Computed values

When GeSc2SeTe3 (#160) is calculated with r2SCAN+rVV10, the formation energy per atom is -1.10 eV per atom.
We ran DFT-PBEsol on CdZn3SSe3 (#8) and found that its formation energy per atom is -0.67 eV per atom.
When SrZn2 (#141) is calculated with PET-MAD-S 1.6 (machine-learned potential), the atomic volume is 25.0 Å³/atom. When SrZn2 (Imma) is measured, the volume is 24.28 Å³/atom (diffraction).
We ran SevenNet-l3i5 (machine-learned potential) on Hf2TaNb3N6 (#155) and found that its polycrystalline shear modulus in the Voigt-Reuss-Hill approximation is 129.2 GPa, its aggregate Young's modulus Y (VRH) is 334.4 GPa, its C11 is 457.8 GPa, its C12 is 185.3 GPa, its C13 is 178.9 GPa and its C33 is 441.0 GPa.
We ran DFT-HSE06 on LaCu2In3 (#191) and found that its lowest zone-center optical phonon frequency (negative if imaginary) is 35.53 cm⁻¹.
When Ti2PdIn (#123) is calculated with DFT-PBEsol, the atomic volume is 16.6 Å³/atom.
We ran DFT-HSE06 on ZrRhCo4 (#216) and found that its calculated band gap is 0.00 eV.
We ran DFT-PBEsol on W2InGaO8 (#44) (1.5 GPa) and found that its lowest zone-center optical phonon frequency (negative if imaginary) is 84.61 cm⁻¹.
When HfTiInAl (#99) is calculated with TM, the atomic volume is 18.4 Å³/atom.
When zinc molybdenum oxide (ZnMoO4) (#88) is calculated with vdW-DF3-opt2, the average electron effective mass is 0.97 m_e.
We ran PET-OMat-S (machine-learned potential) on In5GaP5As (#156) (biaxially strained by -2% in the (11-20) plane) and found that its strain energy is 7.772 meV/atom and its direction-averaged in-plane stress σip (positive for tension) is -2.433 GPa.
When KRhF6 (#148) (15 GPa) is calculated with DFT-PBEsol, the magnetization M is 0.25 Bohr magnetons per atom.
We ran WC on rock-salt muriate of potash (using the TlCl cell parameters) and found that its direction-averaged hole mass mh (harmonic mean) is 1.707 m_e.
When Ti6Zn4AlCd (#12) is calculated with DFT-HSE06 (remark: doubtful), the atomic volume is 16.2 Å³/atom.
When Cd5S4Se (Cm) is calculated with DFT-PBEsol (remark: without LO-TO splitting), the highest optical phonon frequency at Γ is 291 cm⁻¹.
We ran DFT-r2SCAN on Ca2AgInS4 (Cm) and found that its average electron effective mass is 0.24 m_e.